First-principles data

With DFT-PBEsol, we obtain for CuHg2InSe4 (I-4) an elastic modulus C44 of 26.34 GPa, a Poisson's ratio (Voigt–Reuss–Hill average) of 0.356, a longitudinal sound velocity v_l (polycrystalline) of 3.392 km/s, a transverse elastic wave velocity in the polycrystal of 1.604 km/s and a Θ_D (elastic) of 180.6 K.
Calculations on K3Ta2BiO9 (P-3m1) (+0.75% biaxial strain in the (0001) plane) with MACE-MPA-0 (machine-learned potential) yield an energy difference ΔE with respect to the unstrained lattice of 1.298 meV atom⁻¹ and an average of the two in-plane principal stresses (tension taken as positive) of 1.981 GPa.
Calculations on tetragonal Be2AuGaSe4 (No. 121) with DFT-PBEsol yield an elastic modulus C13 of 59.60 GPa, an elastic modulus C33 of 106.3 GPa, an elastic modulus C44 of 39.31 GPa, a Poisson's ratio (Voigt–Reuss–Hill average) of 0.312, a longitudinal sound velocity v_l (polycrystalline) of 4.324 km/s and a transverse elastic wave velocity in the polycrystal of 2.259 km/s.
Experiment gives LaZn (Pm-3m) a volume of 26.37 Å³/atom (diffraction). Calculations on cubic LaZn (No. 221) with DFT-r2SCAN yield an atomic volume of 26.5 A^3/atom.
Calculations on Sc3TiZn4 (P4/mmm) with AM05 yield a near-Fermi-level density of states (DOS, window half-width ≈ 0.2 eV) of 0.979 states/eV per atom.
Calculations on tetragonal MgTa2Zr (No. 99) (at the lattice parameters of MgHf2Zr) with sX-LDA yield a near-Fermi-level density of states (DOS, window half-width ≈ 0.2 eV) of 1.038 states/eV per atom and an average electron speed at the Fermi level of 3.078 10⁵ m/s.
Calculations on La2SeO5 (Aem2) (at 2 GPa) with r2SCAN+D3(BJ)-ATM yield a ⟨ε_∞⟩ of 3.785 and a long-wavelength index of refraction (isotropic average) of 1.946.
With HSE03, we obtain for ScPtNiCu (Pmmm) a near-Fermi-level density of states (DOS, window half-width ≈ 0.2 eV) of 0.210 states/eV per atom and an average electron speed at the Fermi level of 4.762 10⁵ m/s.
Calculations on rhombohedral Ba4MgTe5 (No. 166) with PET-OMAD-S+D3(BJ) (machine-learned potential) yield an atomic volume of 36.5 A^3/atom.
Calculations on monoclinic SrCaI4 (No. 10) (biaxially strained by -2% in the (100) plane) with HSE06+BSE yield a refractive index at λ = 589 nm from the Bethe–Salpeter equation of 2.139.
Calculations on monoclinic ZrTiSe4 (No. 10) (uniaxial ε_[010] = -3%, ε_⊥ = 0) with rVV10 yield a lowest zone-center optical phonon frequency (negative if imaginary) of -79.33 cm-1.
Calculations on cubic AgCuAl6 (No. 225) with DFT-HSE06 yield a theoretical band-gap energy of 0.00 eV.
With AM05, we obtain for cubic LiPd2Si (No. 225) a near-Fermi-level density of states (DOS, window half-width ≈ 0.2 eV) of 0.421 states/eV per atom and an average electron speed at the Fermi level of 7.567 10⁵ m/s.
With DFT-r2SCAN, we obtain for monoclinic MgZnSb2O7 (No. 5) a crystallographic density D_x of 4.870 g/cm³, a ⟨d_NN⟩ of 1.916 Å, an a of 6.357 Å, a unit-cell parameter b of 9.242 Å, a unit-cell edge length c of 5.218 Å and a conventional unit cell angle β of 97.96 deg.
Calculations on rhombohedral AuIrS2 (No. 166) (-1% axial strain in the [0001] direction) with DFT-HSE06 yield an a of 3.604 Å, a unit-cell edge length c of 20.46 Å, a crystallographic density D_x of 9.809 g/cm³, a ⟨d_NN⟩ of 2.306 Å, a d_min(Au–first shell) of 2.287 Å and a longest Au–neighbour distance in the first coordination sphere of 2.287 Å.
With DFT-r2SCAN, we obtain for orthorhombic TaW5 (No. 65) (P = 6 GPa) (remark: without LO-TO splitting) a highest optical phonon frequency at Γ of 228 cm-1.
Calculations on trigonal ZrNiAgAl (No. 164) with BEEF-vdW yield a near-Fermi-level density of states (DOS, window half-width ≈ 0.2 eV) of 0.555 states/eV per atom.
Calculations on rhombohedral CdCN2 (No. 166) (applied [11-20]–[1-100] shear of +1.2%) with DSH yield a theoretical E_g (direct) of 4.533 eV.
Calculations on trigonal Ga5AlN6 (No. 156) with DFT-r2SCAN (remark: without LO-TO splitting) yield a highest optical phonon frequency at Γ of 801 cm-1.
With HLE16, we obtain for orthorhombic CdBeSSe (No. 31) a hole conductivity effective mass (directional harmonic mean) of 0.661 m_0.
Calculations on orthorhombic MoPAs (No. 36) (biaxially strained by -0.75% in the (001) plane) with DFT-PBEsol yield an atomic volume of 15.3 A^3/atom.
With AK13, we obtain for NaCsTe (F-43m) (remark: doubtful) a hole conductivity effective mass (directional harmonic mean) of 3.450 m_0.
Calculations on tetragonal MgGa2SiN4 (No. 121) (biaxially strained by +3% in the (001) plane) with DFT-r2SCAN yield a lowest zone-center optical phonon frequency (negative if imaginary) of 212.0 cm-1, a Tr(κ_L)/3 at 300 K of 65.65 W m-1 K-1, a 300 K lattice thermal conductivity (LTC) transverse to the c axis of 69.08 W m-1 K-1 and a directionally averaged lattice thermal conductivity at 300 K without isotope scattering of 69.46 W m-1 K-1.
With PET-OMat-S (machine-learned potential), we obtain for tetragonal AgMg2GaSe4 (No. 121) a bulk modulus K of 47 GPa.
Calculations on monoclinic SnPtS2Te2 (No. 10) (-3.6% axial strain in the [100] direction) with optB88-vdW yield a near-Fermi-level density of states (DOS, window half-width ≈ 0.2 eV) of 0.207 states/eV per atom.
With DFT-r2SCAN, we obtain for trigonal YCuSe2 (No. 156) an atomic volume of 23.1 A^3/atom.
With r2SCAN+D4, we obtain for Na3Ba2CaP2Sb (Amm2) a theoretical E_g (direct) of 1.334 eV.
Calculations on tetragonal NaLiHgSiSe4 (No. 82) with DFT-PBEsol yield a bulk modulus K of 35 GPa.
With DFT-PBEsol, we obtain for YScTi (I4mm) a near-Fermi-level density of states (DOS, window half-width ≈ 0.2 eV) of 1.643 states/eV per atom, an average electron speed at the Fermi level of 2.245 10⁵ m/s, a Voigt–Reuss–Hill shear modulus of 28.49 GPa, an E_VRH of 73.35 GPa, an elastic modulus C11 of 107.8 GPa and an elastic modulus C12 of 11.05 GPa.
With DFT-HSE06, we obtain for tetragonal KCaBN2 (No. 119) a CBM effective mass of 0.52 m_0.
Calculations on KCu2VO4 (I-42m) with DFT-r2SCAN yield an atomic volume of 12.6 A^3/atom.
With PET-OMat-S (machine-learned potential), we obtain for trigonal InGa3P3Sb (No. 156) (biaxially strained by -0.8% in the (11-20) plane) a lowest zone-center optical phonon frequency (negative if imaginary) of 35.19 cm-1.